Simulation summary

With HSE, we obtain for SnAl<sub>2</sub>Sr<sub>3</sub>Ge in Imm2 a density of states within about 0.2 eV of the Fermi energy of 0.248 states/eV per atom, a Hill-averaged shear modulus G<sub>H</sub> of 30.15 GPa, an E<sub>VRH</sub> of 72.50 GPa, a Poisson's ratio (Hill) of 0.202, a polycrystalline P-wave velocity of 4.496 km/s and a transverse acoustic velocity v<sub>T</sub> in polycrystalline form of 2.747 km/s.
When GaCuO2 (R-3m) is measured, the volume is 11.32 Å³/atom (diffraction). With PET-OMAD-S (machine-learned potential), we obtain for GaCuO<sub>2</sub> in C2/m an average volume per atom of 11 Å³ per atom.
Calculations on ZrTi2S5Se in P3m1 with HSE06+D3(BJ) (remark: without LO-TO splitting) yield a top zone-centre optical mode of 405 cm⁻¹.
With r²SCAN, we obtain for chalcopyrite ZnSnN2 in I-42d (at 5 GPa) an average volume per atom of 13 Å³ per atom.
With GGA-PBEsol, we obtain for Hg<sub>2</sub>Be<sub>3</sub>Se<sub>3</sub>Te<sub>2</sub> in Cm (remark: without LO-TO splitting) a top zone-centre optical mode of 510 cm⁻¹.
With optB88-vdW, we obtain for Rh<sub>2</sub>Re in Cmcm an average volume per atom of 14 Å³ per atom.
With LDA, we obtain for In<sub>6</sub>ZrMg in P4/mmm a density of states within about 0.2 eV of the Fermi energy of 0.472 states/eV per atom.
With LAK, we obtain for Ba2Y2LiAg3 in I4mm (-1% uniaxial strain along [001]) a density of states within about 0.2 eV of the Fermi energy of 0.872 states/eV per atom.